TiNbN2 in C2/m; DFT (LDA) (remark: without LO-TO splitting); top zone-centre optical mode: 617 1/cm
Si3P4 in P63, hexagonal; revPBE+D3(BJ); calculated bandgap: 0.35 eV
PtNi4CuAl6 in Pm, monoclinic, +1% uniaxial deformation along [010]; DFT-PBE; density of electronic states g(E) within roughly 0.4 eV on either side of the Fermi level: 0.329 states/eV per atom
CrSi2 in P6422, -1.2% uniaxial strain along [0001]; GW (G0W0@PBE); calculated bandgap: 0.45 eV; vs experiment: unstrained CrSi2 (P6222): band gap 0.3 eV (300 K)
t-Te; DFT (LDA) (remark: without LO-TO splitting); top zone-centre optical mode: 124 1/cm; vs experiment: highest zone-centre phonon 142 cm⁻¹ (crystalline tellurium, Raman scattering)
AgZn2InSe4 in Cm, monoclinic; DFT-PBE; volume: 26.2 Å³/atom
Al2PAs in R3m, rhombohedral, ε_biax = +1.5% in the (0001) plane; RPBE; strain energy E_s: 4.956 meV per atom; mean in-plane stress σ_∥ (positive = tensile): 2.303 GPa
Ca6As2Cl3Br3 in P-4m2, tetragonal; SevenNet-0 (machine-learned potential); volume: 28.9 Å³/atom
VCl2 in C2/m, monoclinic, ε_biax = +0.75% in the (001) plane; PBE+D3(BJ); largest on-site spin moment: 2.385 Bohr magnetons; strain energy E_s: 0.213 meV per atom; mean in-plane stress σ_∥ (positive = tensile): 0.578 GPa
Ge2Sb2S5 in P-3m1, on the lattice of Ge2Ga2S5; rev-vdW-DF2 (remark: doubtful); density of electronic states g(E) within roughly 0.2 eV on either side of the Fermi level: 0.046 states/eV per atom
PtSe2 in P-3m1, trigonal, at the lattice parameters of PtS2; PBE+D3(BJ) (remark: without LO-TO splitting); top zone-centre optical mode: 242 1/cm
BaS2 in Cmmm, orthorhombic; PBE+D3(BJ); energy relative to the I4/mmm phase: 0.18 meV per atom